r²SCAN run on Cd₂MgCaBa₂N₂As₂ in Cm finished: theoretical smallest direct gap = 0.395 eV
HSE run on TlIF₆ in R-3m finished: theoretical smallest direct gap = 4.827 eV
DD-RSH-CAM run on C7H6N4S in P-1 finished: theoretical smallest direct gap = 4.432 eV
r²SCAN+D3(BJ) run on CaAt₂ in P-3m1 finished: theoretical smallest direct gap = 3.628 eV
LC-ωPBE run on Ni₃Tl₂Se₄ in Fmmm finished: theoretical smallest direct gap = 4.387 eV
RS-DDH run on C₆H₈O₅ in P2/c finished: theoretical smallest direct gap = 5.822 eV
HSE06+D3 run on C₈H₆N₂O₂S₄ in P-1 finished: theoretical smallest direct gap = 2.047 eV, hole mass (harmonic mean over directions) = 0.887 m_e
HSE run on MgCaPH in P6₃mc finished: theoretical smallest direct gap = 3.269 eV
DD-RSH-CAM run on beta-PbO in Pbcm, at a pressure of 1 GPa finished: theoretical smallest direct gap = 3.392 eV; vs lab value: PbO (P4/nmm) at ambient pressure: smallest direct gap = 2.84 eV (300 K, optical absorption)
HSE06+D3 run on alpha-KrF₂, at a pressure of 4 GPa finished: theoretical smallest direct gap = 5.355 eV
PBEsol+D3(BJ) run on SrNa₂Se₂ in P-3m1, +2% biaxial strain in (11-20), no Poisson relaxation finished: theoretical smallest direct gap = 2.321 eV
GGA-PBEsol run on NaAuO2 in Cmcm, +1% uniaxial strain along [010] finished: theoretical smallest direct gap = 1.533 eV
MS-PBEl run on BiBa₂Sb₃O₈ in Cm finished: theoretical smallest direct gap = 3.438 eV
HSE06+D3(BJ) run on C₂H₆Br₂SSe in P2₁/c finished: theoretical smallest direct gap = 3.410 eV
DD-r²SCANH run on Ti₂Tl₂O₇ in C2/m, lattice fixed to that of In₂Ti₂O₇ finished: theoretical smallest direct gap = 4.232 eV
r²SCANh run on Li₅PO₅ in C2/m finished: theoretical smallest direct gap = 5.317 eV